DFT results

Compound & Symmetry & Functional & Remark & Result & measured \\
\hline
magnesium iron niobium oxide Mg2FeNb2O8 & C2/c, #15 & r2SCAN & the magnetic order is undecided & largest atom-resolved magnetic moment 3.45 μ_B; saturation magnetisation μ_0M_s 0.32 T; energy of the lowest non-ferromagnetic order relative to the ferromagnetic state 0.0 meV per magnetic atom & - \\
SrCrTeO6 & P312 & r2SCAN & - & largest atom-resolved magnetic moment 1.63 μ_B; saturation magnetisation μ_0M_s 0.00 T & - \\
hexagonal iron monogermanide & P6/mmm, #191 & r2SCAN & the magnetic order is undecided & largest atom-resolved magnetic moment 2.34 μ_B; saturation magnetisation μ_0M_s 0.00 T; absolute DOS spin polarization at EF 0.00 %; energy of the lowest non-ferromagnetic order relative to the ferromagnetic state -1 meV per magnetic atom & ordered moment = 1.5 μB (B35-type hexagonal kagome (CoSn type), single crystal, for Fe, neutron scattering); FeGe (B20, P213): saturation moment per atom = 0.5 μB (bulk, field-saturated helimagnet) \\
Ag16Sn7ReTe8S16 & Fmm2, #42 & r2SCAN+rVV10 & - & largest atom-resolved magnetic moment 0.44 μ_B; saturation magnetisation μ_0M_s 0.00 T; energy of the lowest non-ferromagnetic order relative to the ferromagnetic state -1 meV per magnetic atom & - \\
Co2P (dicobalt phosphide) & P-6, #174 & r2SCAN & - & largest atom-resolved magnetic moment 1.22 μ_B; saturation magnetisation μ_0M_s 0.00 T; absolute DOS spin polarization at EF 0.00 % & - \\
LiMn3O6 & Cm & r2SCAN & - & largest atom-resolved magnetic moment 3.14 μ_B; saturation magnetisation μ_0M_s 0.00 T; energy of the lowest non-ferromagnetic order relative to the ferromagnetic state -32 meV per magnetic atom & - \\
thallium technetium oxide TlTcO3 & Pm-3m, #221 & r2SCAN & - & largest atom-resolved magnetic moment 0.88 μ_B; saturation magnetisation μ_0M_s 0.00 T; absolute DOS spin polarization at EF 0.00 %; energy of the lowest non-ferromagnetic order relative to the ferromagnetic state -59 meV per magnetic atom & - \\
Zr15ReO32 & P1 & r2SCAN & the magnetic order is undecided & largest atom-resolved magnetic moment 1.41 μ_B; saturation magnetisation μ_0M_s 0.06 T; energy of the lowest non-ferromagnetic order relative to the ferromagnetic state -1 meV per magnetic atom & - \\
copper indium vanadium oxide Cu16In7VO32 & C2, #5 & r2SCAN & the magnetic order is undecided & largest atom-resolved magnetic moment 0.60 μ_B; saturation magnetisation μ_0M_s 0.12 T; energy of the lowest non-ferromagnetic order relative to the ferromagnetic state -1 meV per magnetic atom & - \\
Sr16Ni15RuO48 & P1 & r2SCAN+U & the magnetic order is undecided & largest atom-resolved magnetic moment 1.40 μ_B; saturation magnetisation μ_0M_s 0.02 T & - \\
NiAl2O4 (nickel(II) aluminate) & Imma, #74 & r2SCAN+U+rVV10 & - & largest atom-resolved magnetic moment 1.67 μ_B; saturation magnetisation μ_0M_s 0.00 T; energy of the lowest non-ferromagnetic order relative to the ferromagnetic state -7 meV per magnetic atom & - \\
La5Cu6 intermetallic & Cmmm, #65 & r2SCAN & the magnetic order is undecided & largest atom-resolved magnetic moment 0.10 μ_B; saturation magnetisation μ_0M_s 0.05 T; absolute DOS spin polarization at EF 0.00 % & - \\
Tm2Co3Os intermetallic & P6_3/mmc, #194 & revTPSS & 4f moments left out; the magnetic order is undecided & largest atom-resolved magnetic moment 0.78 μ_B; saturation magnetisation μ_0M_s 0.00 T; absolute DOS spin polarization at EF 0.00 %; energy of the lowest non-ferromagnetic order relative to the ferromagnetic state -4 meV per magnetic atom & - \\
barium calcium osmium oxide Ba2CaOsO6 & Fm-3m, #225 & r2SCAN & - & largest atom-resolved magnetic moment 0.90 μ_B; saturation magnetisation μ_0M_s 0.16 T; absolute DOS spin polarization at EF 100 %; energy of the lowest non-ferromagnetic order relative to the ferromagnetic state 5 meV per magnetic atom & - \\
ruthenium molybdenum selenide RuMo7Se16 & P1, #1 & r2SCAN+rVV10 & - & largest atom-resolved magnetic moment 0.57 μ_B; saturation magnetisation μ_0M_s 0.00 T; energy of the lowest non-ferromagnetic order relative to the ferromagnetic state -6 meV per magnetic atom & - \\
barium strontium nickel oxide Ba8Sr23NiO32 & Pmmm, #47 & r2SCAN & - & largest atom-resolved magnetic moment 1.58 μ_B; saturation magnetisation μ_0M_s 0.00 T; energy of the lowest non-ferromagnetic order relative to the ferromagnetic state -3 meV per magnetic atom & - \\